{"compound": "Pb2PoTe", "space_group": "Fd-3m", "method": "r2SCAN+rVV10", "density [g/cm³]": 8.86, "energy above competing phases [meV/atom]": 3, "cohesive energy [eV/atom]": 3.20}
{"compound": "As2Te2Se", "space_group": "R-3m, no. 166", "method": "DFT (r2SCAN)", "electronic permittivity by r2SCAN": 32.88}
{"compound": "K12WO6", "space_group": "R-3", "method": "DFT (r2SCAN)", "width of the clear window above the lowest plasmon [eV]": 2.46, "width of the hyperbolic range of photon energy [eV]": 0.00, "chroma C*": 60, "lightness L*": 53, "redness a*": 19, "yellowness b*": 57}
{"compound": "Sc3ZnB5", "space_group": "P-3m1, no. 164", "method": "DFT (r2SCAN)", "density [g/cm³]": 4.10, "cohesive energy [eV/atom]": 5.71, "states at Fermi level [per eV per atom]": 0.345}
{"compound": "Ru2OsAl6", "space_group": "C222", "method": "hybrid DFT (HSE06)", "calculated least direct gap [eV]": 1.34, "density [g/cm³]": 7.47, "energy above competing phases [meV/atom]": 19}
{"compound": "RbSnCl3", "space_group": "Pnma, no. 62", "method": "r2SCAN+rVV10", "volume [Å³/atom]": 29.0}
{"compound": "K12Pr10Se3S20", "space_group": "P2", "method": "r2SCAN+rVV10", "density [g/cm³]": 3.61, "energy above competing phases [meV/atom]": 7}
{"compound": "PtGa2O5", "space_group": "C2/c", "system": "temperature: 300", "method": "Boltzmann equation in PET-MAD, on a structure that the potential relaxed and DFT didn't", "share of the lattice thermal conductivity that is tunnelling between modes at 300 K by the Boltzmann equation in a learned potential [%]": 5.88, "share of the heat-carrying phonons' scattering that is by four-phonon collisions at 300 K by the Boltzmann equation in a learned potential [%]": 9.8, "free path beyond which half of the heat is carried at 300 K by the Boltzmann equation in a learned potential [nm]": 39.4, "lattice thermal conductivity along a at 300 K by the Boltzmann equation in a learned potential [W/(m K)]": 6.27, "lattice thermal conductivity along b at 300 K by the Boltzmann equation in a learned potential [W/(m K)]": 7.57, "lattice thermal conductivity along c at 300 K by the Boltzmann equation in a learned potential [W/(m K)]": 8.70}
{"compound": "C10H17", "space_group": "P-1, no. 2", "method": "HSE06+D3", "calculated band gap [eV]": 3.74}
{"compound": "Nd2Bi", "space_group": "I4/mmm", "method": "r2SCAN+rVV10", "volume [Å³/atom]": 31.7}
{"compound": "Ta2Ru4CdSn", "space_group": "I41/amd, no. 141", "system": "temperature: 300", "method": "Boltzmann equation in PET-MAD, on a structure that the potential relaxed and DFT didn't", "mean width of the phonons, as a share of their frequency, at 300 K by the Boltzmann equation in a learned potential [%]": 0.39, "share of the heat-carrying phonons' scattering that is by four-phonon collisions at 300 K by the Boltzmann equation in a learned potential [%]": 4.4, "free path beyond which half of the heat is carried at 300 K by the Boltzmann equation in a learned potential [nm]": 33.9}
{"compound": "NaLaAg2(BO3)2", "space_group": "P21/c, no. 14", "method": "hybrid DFT (HSE06)", "formation energy [eV/atom]": -2.08}
{"compound": "KLaCd2Te2S2(01-13) surface", "space_group": "P-3m1, no. 164", "method": "r2SCAN+rVV10", "surface energy [J/m2]": 0.47}
{"compound": "Pd2P3S", "space_group": "Pbcn", "method": "r2SCAN+rVV10", "shear modulus [GPa]": 41, "Young's modulus [GPa]": 107}
{"compound": "Sc15W8Ru24N12", "space_group": "P-3, no. 147", "method": "DFT (r2SCAN)", "density [g/cm³]": 9.95, "energy above competing phases [meV/atom]": 76, "cohesive energy [eV/atom]": 6.55, "states at Fermi level [per eV per atom]": 0.55}
{"compound": "rosiaite-type SrSb2O6", "method": "hybrid DFT (HSE06)", "calculated least direct gap [eV]": 5.06}
{"compound": "BaY6Si3B6O24F2", "space_group": "P3m1, no. 156", "method": "DFT (r2SCAN)", "bulk modulus [GPa]": 149}
{"compound": "Sc4NbOs4Rh", "space_group": "P4/m, no. 83", "method": "DFT (r2SCAN)", "density [g/cm³]": 11.54, "energy above competing phases [meV/atom]": 6, "cohesive energy [eV/atom]": 6.65, "states at Fermi level [per eV per atom]": 0.40}
{"compound": "Ba4Ga5AlO12Te", "space_group": "I-4, no. 82", "method": "DFT (r2SCAN)", "shear modulus [GPa]": 31, "Young's modulus [GPa]": 83}
{"compound": "In2O3", "space_group": "C2/m, no. 12", "system": "no spin", "method": "DFT (r2SCAN)", "volume [Å³/atom]": 13.2, "lab value": "In2O3 (R-3c): volume = 12.61 Å³/atom (diffraction)"}
{"compound": "(Se4)(SO3F)2", "space_group": "C2/m, no. 12", "method": "HSE06+D3", "volume [Å³/atom]": 17.6}
{"compound": "TiO2-II", "system": "temperature: 300, bands: hse06, carriers: holes, doping: 19", "method": "strained cells' levels (r2SCAN, without spin-orbit coupling)", "holes' deformation potential [eV]": 2.3}
{"compound": "GaAl(BO3)2", "space_group": "P2/c", "method": "r2SCAN with the gap of HSE06, with independent particles", "highest principal long-wave refractive index": 1.78, "energy of the single oscillator that stands for its dispersion [eV]": 13.8}
{"compound": "CuZnAuSiTe4", "space_group": "I-4", "system": "temperature: 300", "method": "DFT (r2SCAN)", "lattice thermal conductivity along c at 300 K by the Boltzmann equation in r2SCAN [W/(m K)]": 0.84}
{"compound": "Hf2TiO6(110) surface", "space_group": "P42/mnm, no. 136", "method": "r2SCAN+U", "surface energy [J/m2]": 0.97}
{"compound": "skutterudite IrP3", "system": "temperature: 300, mass of: P, mass: 8.0", "method": "Boltzmann equation in r2SCAN, with P's mass set to 8", "mean width of the phonons, as a share of their frequency, at 300 K by the Boltzmann equation in r2SCAN, with one element's mass changed [%]": 0.23, "share of the heat-carrying phonons' scattering that is by four-phonon collisions at 300 K by the Boltzmann equation in r2SCAN, with one element's mass changed [%]": 2.1, "free path beyond which half of the heat is carried at 300 K by the Boltzmann equation in r2SCAN, with one element's mass changed [nm]": 829.0}
{"compound": "ZnSi3P2", "space_group": "I-4m2, no. 119", "method": "HSEsol", "formation energy [eV/atom]": -0.20}
{"compound": "CoNi2Cu", "space_group": "P4/mmm, no. 123", "method": "DFT (r2SCAN)", "density [g/cm³]": 9.11, "energy above competing phases [meV/atom]": 77, "cohesive energy [eV/atom]": 4.42, "states at Fermi level [per eV per atom]": 0.64}
{"compound": "CuV2O6", "space_group": "P-1, no. 2", "method": "r2SCAN+U", "volume [Å³/atom]": 12.2}
{"compound": "FeCo2Be", "space_group": "Fm-3m, no. 225", "method": "OFR2", "calculated band gap [eV]": 0.00}
{"compound": "KPb2MgZnV3O12", "space_group": "I41/a, no. 88", "system": "temperature: 300, mass of: Zn, mass: 24.3", "method": "Boltzmann equation in r2SCAN+U, with Zn's mass set to 24.3", "mean lattice thermal conductivity at 300 K by the Boltzmann equation in r2SCAN+U, with one element's mass changed [W/(m K)]": 0.97, "lattice thermal conductivity in its best direction at 300 K by the Boltzmann equation in r2SCAN+U, with one element's mass changed [W/(m K)]": 0.99, "lattice thermal conductivity in its worst direction at 300 K by the Boltzmann equation in r2SCAN+U, with one element's mass changed [W/(m K)]": 0.92, "ratio of the best direction's lattice thermal conductivity to the worst's at 300 K by the Boltzmann equation in r2SCAN+U, with one element's mass changed": 1.08, "mean lattice thermal conductivity with one isotope of each element at 300 K by the Boltzmann equation in r2SCAN+U, with one element's mass changed [W/(m K)]": 0.97, "mean width of the phonons, as a share of their frequency, at 300 K by the Boltzmann equation in r2SCAN+U, with one element's mass changed [%]": 5.36}
{"compound": "HfVO3", "space_group": "Pna21, no. 33", "method": "Boltzmann equation in r2SCAN+U", "share of the lattice thermal conductivity that is tunnelling between modes at 300 K by the Boltzmann equation in r2SCAN+U [%]": 3.00, "mean width of the phonons, as a share of their frequency, at 300 K by the Boltzmann equation in r2SCAN+U [%]": 1.40}